DFT results

When W₂Mo₂S₇Se (Pm) (ε_biax = -2.4% in the (001) plane) is calculated with r2SCAN+D3(BJ) (remark: doubtful), the mean electron mass is 0.68 electron masses.
We ran GW (G₀W₀@PBE) on HfO2 (Pa-3) and found that its computed smallest direct gap is 5.849 eV. Experiment gives HfO2 (monoclinic, P21/c) a smallest direct gap of 5.61 eV (powder, 300 K, diffuse reflectance).
We ran SevenNet-l3i5 (machine-learned potential) on Mg₂Ni₃Ga (R3̄m) and found that its shear modulus (Hill average) is 43.42 GPa, its Young's modulus (Hill average) is 115.5 GPa, its elastic constant C11 is 172.1 GPa, its elastic constant C12 is 78.55 GPa, its elastic constant C13 is 82.86 GPa and its elastic constant C33 is 190.6 GPa.
We ran PET-OMat-S (machine-learned potential) on Mn₂SbPb (P6̄m2) (ε_biax = -1% in the (0001) plane) and found that its energy relative to the unstrained cell is 0.978 meV/atom and its mean in-plane stress, positive in tension is -0.691 GPa.
When CaF2-type CoSi₂ (uniaxially strained by -3% along [111], zero transverse strain) is calculated with PET-MAD-S 1.6 (machine-learned potential), the energy relative to the unstrained cell is 10.65 meV/atom and the uniaxial stress, positive in tension is -9.512 GPa.
We ran rev-vdW-DF2 on Sr2Sn2As3Cl3 (Cm) (-0.75% biaxial strain in the (100) plane) and found that its energy relative to the unstrained cell is 0.556 meV/atom and its mean in-plane stress, positive in tension is -0.355 GPa.
When VNbCP (R3m) is calculated with PET-OMAD-S (machine-learned potential), the elastic constant C44 is 104.8 GPa, the Poisson's ratio (Hill average) is 0.308, the longitudinal speed of sound in a polycrystal is 7.292 km/s, the transverse speed of sound in a polycrystal is 3.842 km/s and the elastic Debye temperature is 554.8 K.
We ran LDA on TiTaAl₄ (Amm2) (ε_biax = +2% in the (010) plane) and found that its density of states within about 0.2 eV of the Fermi level is 0.460 states/eV per atom.
We ran MS2 on Ta₃Ga (Pm3̄n) and found that its volume is 16.9 Å³ per atom.
We ran r2SCAN on Pb₆OS₅ (C2/m) and found that its hole mass (harmonic mean over directions) is 0.174 m_e.
We ran PBEsol on Mg2ZrO4 (Imma) (+2% uniaxial strain along [010]) (remark: doubtful) and found that its hole mass (harmonic mean over directions) is 1.299 m_e.
We ran HSE06 on YAl₂N₃ (Immm) and found that its computed smallest direct gap is 3.247 eV.
We ran WC on In₂FBr (P4/mmm) (remark: doubtful: the gap is so narrow that the bands may be crossed or inverted) and found that its computed band gap is 0.11 eV.
When Ti₂Ni₂AlSb (R3m) (ε_biax = -0.8% in the (0001) plane) is calculated with PBEsol, the hole mass (harmonic mean over directions) is 0.752 m_e, the energy relative to the unstrained cell is 1.943 meV/atom and the mean in-plane stress, positive in tension is -2.253 GPa.
When SiC (P6̄m2) (ε_biax = +3.6% in the (0001) plane) is calculated with rev-vdW-DF2, the lowest optical phonon at the zone centre (negative if imaginary) is 63.88 cm⁻¹.
We ran MACE-MPA-0 (machine-learned potential) on C11b NbSi₂ and found that its volume is 14.7 Å³ per atom. As measured, NbSi2 (P6222) has a volume of 14.60 Å³/atom (diffraction).